DFT results

GGA-PBEsol run on spinel iron orthotitanate (Fd-3m, cubic) finished: average volume per atom = 10.6 Å^3/atom [expt.: volume 11.14 Å³/atom (diffraction)]
r2SCAN+rVV10 run on carbon dioxide (Cmce, orthorhombic), pressurized to 2 GPa finished: average volume per atom = 12.0 Å^3/atom [expt.: CO2 (Pa-3) at ambient pressure: volume 14.82 Å³/atom (150 K, diffraction)]
r²SCAN run on CuGaTeS (Cc, monoclinic), under biaxial strain of -2% in the (001) plane finished: average volume per atom = 22.2 Å^3/atom
GGA-PBEsol run on orthorhombic copper germanium selenide finished: average volume per atom = 21.2 Å^3/atom [expt.: Cu2GeSe3 (Cc): volume 21.48 Å³/atom (293 K, diffraction)]
r²SCAN run on In5AsSb4 (I-4, tetragonal) finished: average volume per atom = 33.8 Å^3/atom
GGA-PBEsol run on RbMg4P3 (rubidium magnesium phosphide) (R-3m, rhombohedral) finished: average volume per atom = 23.7 Å^3/atom
HSE06 run on Al5P2AsSb2 (Imm2), at 6 GPa finished: average volume per atom = 22.5 Å^3/atom
GGA-PBEsol run on Sr2CrNbO6 (strontium chromium niobium oxide) (C2/m, monoclinic), opposite spins on successive (010) layers finished: average volume per atom = 12.0 Å^3/atom
LDA run on CsRb3Pd2H8 (cesium rubidium palladium hydride) (P-4, tetragonal) finished: average volume per atom = 19.7 Å^3/atom
r²SCAN run on intermetallic HfMnIr2 (Fm-3m, cubic) finished: average volume per atom = 15.9 Å^3/atom
MACE-MPA-0 (machine-learned potential) run on lanthanum chromate(V) (C2/c, monoclinic) finished: average volume per atom = 13.8 Å^3/atom
GGA-PBEsol run on Ba3Ge4 (barium germanide) (Cmmm, orthorhombic), under biaxial strain of -0.5% in the (001) plane finished: average volume per atom = 30.2 Å^3/atom [expt.: unstrained Ba3Ge4 (Cmmm): volume 31.12 Å³/atom (diffraction)]